DFT results

rhombohedral C (carbon) in R-3m, #166 by LDA -> volume per atom 9 Å³/atom [measured: C (Fd-3m): volume = 5.67 Å³/atom (313 K, diffraction)]